DFT results

rock-salt CsF (space group Fm-3m), +1.5% biaxial strain in the (001) plane
functional: PBEsol
energy relative to the unstrained cell: 1.525 meV/atom
mean in-plane stress, positive in tension: 0.774 GPa

nickel aluminate spinel, uniaxial [110] strain of +1.5%, laterally clamped
functional: rigid-ion Morse (force field)
energy relative to the unstrained cell: 2.319 meV/atom
uniaxial stress, positive in tension: 5.228 GPa

cubic PtSn<sub>2</sub> (space group Fm-3m, cubic), keeping the PtAl<sub>2</sub> lattice
functional: r2SCAN
density of states within about 0.2 eV of the Fermi level: 0.239 states/eV per atom
mean Fermi velocity: 8.125 10⁵ m/s

monoclinic ScInAlN<sub>3</sub> (space group C2/m, monoclinic)
functional: PET-OMat-S+D3(BJ) (machine-learned potential)
volume: 10.7 Å³ per atom

hexagonal GdAuIn (space group P-62m, hexagonal)
functional: PBEsol
largest spin moment on one atom: 6.960 μB

InGa3Se3S (space group P3m1), +2% biaxial strain in the (0001) plane, other dimensions held
functional: PBEsol
hole mass (harmonic mean over directions): 0.168 m_e

hexagonal WN (tungsten mononitride) (space group P6<sub>3</sub>/mmc, hexagonal), uniaxial strain ∥ [1-100]: +0.75%
functional: SevenNet-0 (machine-learned potential)
volume: 10.4 Å³ per atom
lab value: unstrained WN (P-6m2): volume = 10.23 Å³/atom (diffraction)

orthorhombic BaRhFeO<sub>4</sub> (space group Pmmn, orthorhombic)
functional: r2SCAN
net magnetic moment: 0.00 μB per atom

NaCl-type lanthanum monotelluride, (110) biaxial strain, ε = -0.75%
functional: r2SCAN+rVV10
density of states within about 0.2 eV of the Fermi level: 0.672 states/eV per atom
mean Fermi velocity: 6.665 10⁵ m/s

cubic HfTa<sub>3</sub>C<sub>4</sub> (space group Pm-3m, cubic), P = 7.5 GPa
functional: vdW-DF-cx
volume: 11.1 Å³ per atom

rhombohedral YSc<sub>2</sub>InN<sub>4</sub> (space group R3m, rhombohedral), (0001) biaxial strain, ε = -1.2%
functional: PBEsol
hole mass (harmonic mean over directions): 0.403 m_e
energy relative to the unstrained cell: 5.033 meV/atom
mean in-plane stress, positive in tension: -5.362 GPa

rhombohedral CrBO<sub>3</sub> (chromium borate) (space group R-3c, rhombohedral)
functional: r2SCAN
volume: 8.7 Å³ per atom
lab value: volume = 8.59 Å³/atom (diffraction)

orthorhombic tridymite (silica) (space group C222<sub>1</sub>, orthorhombic)
functional: PBE
lattice constant a: 5.052 Å
lattice constant b: 8.920 Å
lattice constant c: 8.396 Å
density: 2.109 g/cm³
mean distance to the nearest neighbour: 1.620 Å
lab value: a = 5.034, b = 8.755, c = 8.212 Å (diffraction, on the paper's own axes), density = 2.26 g/cm³ (α-tridymite)

rhombohedral K<sub>4</sub>CdP<sub>2</sub> (space group R-3m, rhombohedral)
functional: PBEsol
formation energy: -0.33 eV per atom

tetragonal Sr<sub>2</sub>RuNbO<sub>6</sub> (space group P4/mmm, tetragonal)
functional: r2SCAN
remark: doubtful
spin polarisation near the Fermi level: -77.02 %

KBBF (KBe<sub>2</sub>BO<sub>3</sub>F<sub>2</sub>), (0001) plane strained biaxially by -2.25%, remaining dimensions unchanged
functional: LDA
hole mass (harmonic mean over directions): 1.981 m_e

tetragonal potassium hexabromostannate, (001) biaxial strain, ε = +2.4%
functional: PBE
energy relative to the unstrained cell: 1.095 meV/atom
mean in-plane stress, positive in tension: 0.218 GPa

orthorhombic Ge<sub>2</sub>CO<sub>6</sub> (space group C222, orthorhombic)
functional: PBEsol
remark: doubtful
hole mass (harmonic mean over directions): 3.323 m_e

rhombohedral Zr<sub>3</sub>Mo<sub>3</sub>Bi<sub>2</sub> (space group R32, rhombohedral), (0001) biaxial strain, ε = -2%
functional: PBE
remark: doubtful
density of states within about 0.2 eV of the Fermi level: 0.597 states/eV per atom

Na5AlSe2S2 (space group P21)
functional: PBEsol
density: 2.574 g/cm³
mean distance to the nearest neighbour: 2.541 Å
lattice constant a: 6.766 Å
lattice constant b: 8.887 Å
lattice constant c: 7.810 Å
β of the conventional cell: 90.24 °

W4Se7Te (space group P3m1), +1.5% biaxial strain in the (0001) plane
functional: GFN1-xTB (tight binding)
computed smallest direct gap: 1.617 eV

Sc3AlN4 (space group Cmmm)
functional: r2SCAN
remark: without LO-TO splitting
highest zone-center phonon frequency: 710 cm⁻¹

monoclinic ZrPtS<sub>4</sub> (space group C2/m, monoclinic)
functional: PBE0@PBE
computed smallest direct gap: 2.182 eV

silicon-III, (001) biaxial strain, ε = +3%
functional: PET-MAD-S 1.6 (machine-learned potential)
volume: 19.2 Å³ per atom
lab value: unstrained Si (Ia-3): volume = 18.26 Å³/atom (diffraction)

tetragonal NiAl<sub>2</sub> (space group I4/mmm, tetragonal), (001) biaxial strain, ε = +0.5%
functional: PBEsol
volume: 13.2 Å³ per atom

CoNi3Si2 (space group P21/m), +3.6% biaxial strain in the (001) plane
functional: r2SCAN
density of states within about 0.4 eV of the Fermi level: 0.528 states/eV per atom

rhombohedral LiBiO<sub>3</sub> (lithium bismuthate) (space group R-3c, rhombohedral), P = 8 GPa
functional: PBEsol
computed band gap: 0.94 eV
lab value: LiBiO3 (Pccn) at ambient pressure: optical gap = 1.8 eV (diffuse reflectance)

tetragonal Sr<sub>2</sub>TiCrO<sub>6</sub> (space group P4/mmm, tetragonal), (001) biaxial strain, ε = -1.5%
functional: PET-OMat-S (machine-learned potential)
volume: 11.8 Å³ per atom

hexagonal CoSb<sub>6</sub>Te<sub>2</sub> (space group P-62m, hexagonal)
functional: LDA
lattice constant a: 8.233 Å
lattice constant c: 3.846 Å
density: 7.683 g/cm³
mean distance to the nearest neighbour: 2.866 Å
shortest distance from Te to its first shell of neighbours: 3.277 Å
longest distance from Te to its first shell of neighbours: 3.311 Å

Ta3NbS8 (space group Pmm2), -0.5% biaxial strain in the (010) plane
functional: optB88-vdW
computed band gap: 0.00 eV

tetragonal strontium stannate, (100) biaxial strain, ε = +3%
functional: PBEsol
mean in-plane stress, positive in tension: 7.529 GPa

W3MoO12 (space group Pmm2)
functional: PBEsol
lattice constant a: 5.301 Å
lattice constant b: 10.61 Å
lattice constant c: 3.957 Å
density: 6.266 g/cm³
mean distance to the nearest neighbour: 1.818 Å
shortest distance from W to its first shell of neighbours: 1.752 Å